Simulation summary

[r2SCAN] VSi [F-43m]: formation energy = 1.01 eV/atom
[PBE+D3(BJ)] tetragonal ordered Mg0.5Cd0.5Te [P-4m2, #115], +1.2% uniaxial strain along [001]: energy relative to the unstrained cell = 0.360 meV/atom, uniaxial stress, positive in tension = 0.278 GPa
[optB88-vdW] hexagonal WZrS2Te2 [P-6m2, #187]: formation energy = -0.69 eV/atom
[PBE+D3(BJ)] monoclinic Ag2PNS4 [Cm, #8], +0.8% biaxial strain in the (001) plane: lattice constant a = 9.431 Å, lattice constant b = 3.515 Å, lattice constant c = 9.062 Å, density = 4.312 g/cm³, mean distance to the nearest neighbour = 2.029 Å, shortest distance from N to its first shell of neighbours = 1.643 Å
[PBEsol] ZrSnSe4, two-dimensional crystal: work function = 5.84 eV
[revTPSS] rock salt PbSe [Fm-3m, #225], +1% biaxial strain in the (001) plane: energy relative to the unstrained cell = 2.470 meV/atom, mean in-plane stress, positive in tension = 1.335 GPa
[SevenNet-l3i5 (machine-learned potential)] RuNiAl2 [P4mm], +1.5% uniaxial strain along [001]: energy relative to the unstrained cell = 1.342 meV/atom, uniaxial stress, positive in tension = 2.170 GPa
[MACE-MPA-0 (machine-learned potential)] cubic Mg2Bi [Fm-3m, #225] (remark: without LO-TO splitting): highest zone-center phonon frequency = 152 cm-1
[r2SCAN] monoclinic W3NbSi8 [P2/m, #10]: density of states within about 0.4 eV of the Fermi level = 0.216 states/eV per atom
[revPBE] cubic HfS2 [Fm-3m, #225] (remark: doubtful: it includes the strain energy of another functional's geometry): energy relative to the P42/nmc structure = 78.48 meV/atom
[LDA] ferroelectric LiNbO3 [R3c]: volume = 10.2 Å³/atom; vs lab value: volume = 10.62 Å³/atom (300 K, diffraction)
[PET-OMAD-S (machine-learned potential)] rock salt VC [Fm-3m, #225]: shear modulus (Hill average) = 177.5 GPa, Young's modulus (Hill average) = 440.6 GPa, elastic constant C11 = 587.2 GPa, elastic constant C12 = 131.8 GPa, elastic constant C44 = 150.1 GPa, Poisson's ratio (Hill average) = 0.241; vs lab value: shear modulus = 159 GPa, Young's modulus = 422 GPa, Poisson's ratio = 0.22 (cubic)
[PBEsol] Na [Im-3m] (remark: doubtful): volume = 36.3 Å³/atom; vs lab value: volume = 37.71 Å³/atom (5 K, diffraction)
[HSE06@PBE] PbSiC2 [P3m1]: calculated smallest direct gap = 1.381 eV
[optB88-vdW] monoclinic In4GaBN6 [Cm, #8]: mean electron effective mass = 0.09 m_e
[r2SCAN] hexagonal GaN [P63/mmc, #194]: volume = 11.2 Å³/atom; vs lab value: GaN (P63mc): volume = 11.52 Å³/atom (diffraction)
[r2SCAN] L10 AuCu, +0.5% biaxial strain in the (001) plane: volume = 14.6 Å³/atom; vs lab value: unstrained AuCu (P4/mmm): volume = 14.39 Å³/atom (diffraction)
[PBE+D3(BJ)] trigonal BiTe [P-3m1, #164]: volume = 33.5 Å³/atom; vs lab value: volume = 33.89 Å³/atom (diffraction)
[revPBE] monoclinic FeCoB2 [P21/m, #11]: density of states within about 0.2 eV of the Fermi level = 0.634 states/eV per atom, spin polarisation near the Fermi level = -67.91 %, largest spin moment on one atom = 1.060 μB
[PBEsol] rhombohedral BiRu2AsO6 [R3, #146]: formation energy = -0.94 eV/atom
[r2SCAN] tetragonal PbHg3SeTe3 [P4/mmm, #123] (remark: doubtful): density of states within about 0.2 eV of the Fermi level = 0.402 states/eV per atom
[PBEsol] orthorhombic FeCoNi2 [Pmm2, #25], -2% biaxial strain in the (001) plane: volume = 10.4 Å³/atom
[PBE+D3(BJ)] trigonal ordered W0.5Mo0.5S1.5Se0.5 [P3m1, #156], +1.6% biaxial strain in the (0001) plane, other dimensions held: mean distance to the nearest neighbour = 2.438 Å, shortest distance from W to its first shell of neighbours = 2.417 Å, longest distance from W to its first shell of neighbours = 2.536 Å
[GFN1-xTB (tight binding)] rhombohedral HfSi3C4 [R3m, #160]: lowest optical phonon at the zone centre (negative if imaginary) = 67.89 cm⁻¹
[PET-OMat-S (machine-learned potential)] monoclinic NbTiSi4 [C2/m, #12], -0.75% biaxial strain in the (001) plane: energy relative to the unstrained cell = 1.142 meV/atom, mean in-plane stress, positive in tension = -1.653 GPa
[PBE0] trigonal ordered Ge0.25Si0.75 [P3m1, #156], +2.4% biaxial strain in the (0001) plane (remark: doubtful: the step to a band edge, which was taken from another method's bands, may not hold here): calculated smallest direct gap = 1.609 eV
[GLLB-SC] trigonal HfGeSi2O8 [P3m1, #156]: mean electron effective mass = 0.73 m_e
[r2SCAN] cubic La3Pb [Pm-3m, #221]: Poisson's ratio (Hill average) = 0.288, longitudinal speed of sound in a polycrystal = 2.983 km/s, transverse speed of sound in a polycrystal = 1.628 km/s, elastic Debye temperature = 169.0 K
[PET-OMAD-S (machine-learned potential)] rhombohedral CdZnAsI [R3m, #160], -3% biaxial strain in the (0001) plane, other dimensions held: lowest optical phonon at the zone centre (negative if imaginary) = 35.63 cm⁻¹
[PBEsol] orthorhombic Ge2SiN4 [Imma, #74]: calculated smallest direct gap = 2.326 eV
[PBEsol] chalcopyrite CuGaSe2 [I-42d], +0.8% biaxial strain in the (001) plane: energy relative to the unstrained cell = 0.681 meV/atom, mean in-plane stress, positive in tension = 0.651 GPa
[r2SCAN] tetragonal BaSr2Nb3O9 [P4/mmm, #123], +2.4% biaxial strain in the (110) plane (remark: doubtful): energy relative to the unstrained cell = 13.89 meV/atom